formula  symmetry  case  experimental value  method  volume per atom [Å³/atom]
Fe4CoPt5  P4/mmm  -0.75% uniaxial strain along [100]  -  PBEsol  13
vacancy-ordered double perovskite Cl6Cs2Pt  -  +0.5% uniaxial strain parallel to [111]  unstrained Cl6Cs2Pt (Fm-3m): volume = 29.35 Å³/atom (diffraction)  SCAN  30
BaGeTi  P4/nmm  +1.6% isotropic strain within the (001) plane  -  SevenNet-l3i5 (machine-learned potential)  32
CuSbTe2  P-4m2  -  -  PBEsol  32
sillimanite (Al2O5Si)  -  +3% isotropic strain within the (100) plane  unstrained Al2O5Si (Pnma): volume = 10.37 Å³/atom (diffraction)  rigid-ion Morse (force field)  10
B2InSb3  Imm2  -  -  r²SCAN  23
HgS3TeZn3  Cm  -  -  Stillinger-Weber (force field)  23
MoNi15Al4  P4/mmm  -  -  PBE  11
As3BiFe4Li4  P4mm  -  -  PBEsol  15
In3GaP2As2  P-4m2  -  -  PBE  27
Nb5P6  P63/mcm  -  -  r²SCAN  17
C2W  P6222  -  -  MACE-MPA-0 (machine-learned potential)  8
GePd2Pt2Si3  Pm  -2% isotropic strain within the (001) plane  -  PET-OMAD-S (machine-learned potential)  15
Ge5Si  P-3m1  -1% isotropic strain within the (0001) plane  -  r²SCAN  22
AgAl5Se8  F-43m  -4.5% biaxial strain in the (001) plane  -  PBE  24
CaCo2Ge2  I4/mmm  -  -  LDA  15
magnesite (CMgO3)  -  -  volume = 9.31 Å³/atom (diffraction)  PBEsol  9
InN2Sc  P-6m2  -  -  PBE  14
O6SW  P4mm  -  -  SevenNet-l3i5 (machine-learned potential)  12
Co7Mo3W3  R3m  +2% uniaxial strain parallel to [0001]  -  PBEsol  12
As2Ga4PSb  Cm  -  -  PET-MAD-S 1.6+D3(BJ) (machine-learned potential)  23
Sc2Sn2O7  Fd-3m  at 6 GPa  -  PBEsol  11
BiGe2SbTe5  Cm  +1.6% isotropic strain within the (001) plane  -  PET-MAD-S 1.6 (machine-learned potential)  34
C2Ge2PbSi3  Cmm2  -3% uniaxial strain parallel to [001]  -  GFN1-xTB (tight binding)  17
HfO6Zr2  I4/mmm  pressurized to 6 GPa  -  vdW-DF-cx  11
calcite-type BO3V  -  +0.5% isotropic strain within the (0001) plane  unstrained BO3V (R-3c): volume = 8.64 Å³/atom (diffraction)  PBEsol  9
Ag2In2SSe3  C2  -1.5% uniaxial strain parallel to [100]  -  PBE  29
MgS2Zn  P3m1  -  -  PBEsol  21
ITl  P63/mmc  -  ITl (Pm-3m): volume = 36.99 Å³/atom (diffraction)  LDA  49
MoN2Ti  P-3m1  -  -  PBEsol  10
BeO  P42/mnm  -2% isotropic strain within the (001) plane  unstrained BeO (P42/mnm): volume = 6.97 Å³/atom (diffraction)  PBEsol  7
N3Ti2Zr  P-3m1  +3% isotropic strain within the (0001) plane  -  PET-MAD-S 1.6 (machine-learned potential)  11